First-principles data

Experiment gives Si0.5Ge0.5 (diamond-type random alloy, Fd-3m) a highest zone-centre phonon of 490 cm⁻¹ (film, 300 K, Raman scattering).
Task: estimate the GFN1-xTB (tight binding) result for trigonal SiGe (space group P3m1) (uniaxial ε_[0001] = +2%, ε_⊥ = 0) (remark: without LO-TO splitting).
Answer: highest phonon wavenumber at q = 0 (without LO–TO splitting) 420 cm^-1

Task: estimate the PBE result for β-NiZn (space group Pm-3m) (remark: without LO-TO splitting).
Answer: highest phonon wavenumber at q = 0 (without LO–TO splitting) 234 cm^-1

Q: What does PBEsol give for rhombohedral InF3 (space group R-3c) (remark: without LO-TO splitting)?
A: The highest phonon wavenumber at q = 0 (without LO–TO splitting) is 582 cm^-1.

Task: estimate the MACE-MPA-0 (machine-learned potential) result for trigonal Mg2HgS3 (space group P3m1) (remark: without LO-TO splitting).
Answer: highest phonon wavenumber at q = 0 (without LO–TO splitting) 373 cm^-1

When CuI (zinc blende (gamma), F-43m) is measured, the highest zone-centre phonon is 133.3 cm⁻¹ (single crystal, 10 K, first-order Raman scattering).
Task: estimate the PBE result for wurtzite CuI (space group P63mc) (remark: without LO-TO splitting).
Answer: highest phonon wavenumber at q = 0 (without LO–TO splitting) 136 cm^-1

Q: What does LDA give for ZrSnS4 (space group P2/m) (+2% uniaxial strain along [001]) (remark: without LO-TO splitting)?
A: The highest phonon wavenumber at q = 0 (without LO–TO splitting) is 330 cm^-1.

Q: What does PBEsol give for trigonal WSiC2 (space group P3m1) (+2.25% (0001) biaxial strain) (remark: without LO-TO splitting)?
A: The highest phonon wavenumber at q = 0 (without LO–TO splitting) is 751 cm^-1.

Q: What does PBE give for hexagonal Hg (space group P6/mmm) (remark: without LO-TO splitting)?
A: The highest phonon wavenumber at q = 0 (without LO–TO splitting) is 50 cm^-1.

Experimentally, unstrained CdCr2S4 (cubic spinel, Fd-3m) has a highest zone-centre phonon of 396 cm⁻¹ (single crystal, Raman scattering).
Task: estimate the PBE result for spinel CdCr2S4 (space group Fd-3m) (+1% biaxial strain in the (001) plane, other dimensions held) (remark: without LO-TO splitting).
Answer: highest phonon wavenumber at q = 0 (without LO–TO splitting) 357 cm^-1

Task: estimate the PET-MAD-S 1.6 (machine-learned potential) result for monoclinic Hf4S5TeSe2 (space group Cm) (remark: without LO-TO splitting).
Answer: highest phonon wavenumber at q = 0 (without LO–TO splitting) 316 cm^-1

Q: What does r2SCAN give for a sheet of SnBiSbTe4 (in-plane ε_xx = ε_yy = +3%) (remark: without LO-TO splitting)?
A: The highest phonon wavenumber at q = 0 (without LO–TO splitting) is 151 cm^-1.

Task: estimate the LDA result for CsCl-type CoGa (remark: without LO-TO splitting).
Answer: highest phonon wavenumber at q = 0 (without LO–TO splitting) 249 cm^-1

Q: What does PBEsol give for cubic Ba2AlNbO6 (space group Fm-3m) (remark: without LO-TO splitting)?
A: The highest phonon wavenumber at q = 0 (without LO–TO splitting) is 749 cm^-1.

Q: What does PBEsol give for NiAs-type AlP (space group P63/mmc) (+1% (0001) biaxial strain, out-of-plane dimension fixed) (remark: without LO-TO splitting)?
A: The highest phonon wavenumber at q = 0 (without LO–TO splitting) is 433 cm^-1.

Task: estimate the PBEsol result for tetragonal AgPbAs (space group P42/mmc) (external pressure of 6 GPa) (remark: without LO-TO splitting).
Answer: highest phonon wavenumber at q = 0 (without LO–TO splitting) 307 cm^-1

Task: estimate the PBEsol result for orthorhombic CSiO4 (space group F222) (remark: without LO-TO splitting).
Answer: highest phonon wavenumber at q = 0 (without LO–TO splitting) 1369 cm^-1

When unstrained CdTe (F-43m) is measured, the highest zone-centre phonon is 141 cm⁻¹ (Raman scattering).
Q: What does PBE+D3(BJ) give for CdTe (+2.4% (001) biaxial strain, out-of-plane dimension fixed) (remark: without LO-TO splitting)?
A: The highest phonon wavenumber at q = 0 (without LO–TO splitting) is 135 cm^-1.

Q: What does PBE+D3(BJ) give for cubic Cs2AgInI6 (space group Fm-3m) (remark: without LO-TO splitting)?
A: The highest phonon wavenumber at q = 0 (without LO–TO splitting) is 126 cm^-1.

Q: What does PBE give for tetragonal GaAlP2 (space group P-4m2) (+1% (001) biaxial strain) (remark: without LO-TO splitting)?
A: The highest phonon wavenumber at q = 0 (without LO–TO splitting) is 419 cm^-1.

Q: What does PET-OMAD-S (machine-learned potential) give for rhombohedral Cd2SeTe (space group R3m) (-2% (0001) biaxial strain) (remark: without LO-TO splitting)?
A: The highest phonon wavenumber at q = 0 (without LO–TO splitting) is 179 cm^-1.

Q: What does PET-OMAD-S (machine-learned potential) give for CsCl-type LaZn (-3% (111) biaxial strain, out-of-plane dimension fixed) (remark: without LO-TO splitting)?
A: The highest phonon wavenumber at q = 0 (without LO–TO splitting) is 142 cm^-1.

Experiment gives ZnS (F-43m) a highest zone-centre phonon of 277 cm⁻¹ (Raman scattering at room temperature).
Q: What does PET-OMAD-S (machine-learned potential) give for zincblende ZnS (space group F-43m) (remark: without LO-TO splitting)?
A: The highest phonon wavenumber at q = 0 (without LO–TO splitting) is 278 cm^-1.

Q: What does PBE give for ZrTaGe2 (space group Pmmm) (remark: without LO-TO splitting)?
A: The highest phonon wavenumber at q = 0 (without LO–TO splitting) is 280 cm^-1.

Task: estimate the PET-OMAD-S (machine-learned potential) result for trigonal NbMoN2 (space group P-3m1) (remark: without LO-TO splitting).
Answer: highest phonon wavenumber at q = 0 (without LO–TO splitting) 587 cm^-1

Q: What does PET-OMAD-S (machine-learned potential) give for cubic Mo6PbSn (space group Pm-3) (remark: without LO-TO splitting)?
A: The highest phonon wavenumber at q = 0 (without LO–TO splitting) is 240 cm^-1.

Task: estimate the SevenNet-0 (machine-learned potential) result for rhombohedral Sc2LuAlO6 (space group R3) (remark: without LO-TO splitting).
Answer: highest phonon wavenumber at q = 0 (without LO–TO splitting) 633 cm^-1

Q: What does r2SCAN give for monoclinic HfGeO4 (space group C2/m) (remark: without LO-TO splitting)?
A: The highest phonon wavenumber at q = 0 (without LO–TO splitting) is 936 cm^-1.

Q: What does SevenNet-0 (machine-learned potential) give for cubic TaNb3C4 (space group Pm-3m) (remark: without LO-TO splitting)?
A: The highest phonon wavenumber at q = 0 (without LO–TO splitting) is 489 cm^-1.

Task: estimate the SevenNet-0 (machine-learned potential) result for LuYO2F2 (space group R3m) (remark: without LO-TO splitting).
Answer: highest phonon wavenumber at q = 0 (without LO–TO splitting) 473 cm^-1

Task: estimate the PET-OMat-S (machine-learned potential) result for monoclinic SnWO5 (space group Pm) (remark: without LO-TO splitting).
Answer: highest phonon wavenumber at q = 0 (without LO–TO splitting) 841 cm^-1

Q: What does PET-OMAD-S+D3(BJ) (machine-learned potential) give for rhombohedral InGaSeTe (space group R3m) (+1% (0001) biaxial strain) (remark: without LO-TO splitting)?
A: The highest phonon wavenumber at q = 0 (without LO–TO splitting) is 246 cm^-1.

Q: What does MACE-MPA-0 (machine-learned potential) give for MgZnGe2O6 (space group Cm) (remark: without LO-TO splitting)?
A: The highest phonon wavenumber at q = 0 (without LO–TO splitting) is 783 cm^-1.